Experimentally, TiO2 (I41/amd) has a formation enthalpy of -938.7 kJ/mol (298 K, NIST-JANAF thermochemical tables). At the r2SCAN+D3 level, anatase (titanium dioxide) shows a ΔHf of -3.33 eV per atom.
According to r2SCAN, corrected for spin-orbit coupling, CsInTe2 [C2/c] has a ΔHf of -0.94 eV per atom.
At the BEEF-vdW level, Sr2SnSe5 [#18] shows a ΔHf of -1.21 eV per atom.
According to BEEF-vdW, with its ensemble's spread, Lu5Si3 [#193] has a ΔHf of -0.67 eV per atom.